DFT results

1. hexagonal Ti4InC2O [P-6m2]: OFR2 volume 12.3 Å³ per atom
2. monoclinic Ni8Sn3 [C2/m]: r²SCAN volume 12.9 Å³ per atom
3. tetragonal SrLaCu2Ge12 [I4/mmm]: r²SCAN volume 20.6 Å³ per atom
4. scheelite-type barium molybdate [I4_1/a], +3% uniaxial strain along [100]: GGA-PBEsol volume 16.4 Å³ per atom [expt.: unstrained BaMoO4 (I41/a): volume = 16.67 Å³/atom (298 K, diffraction)]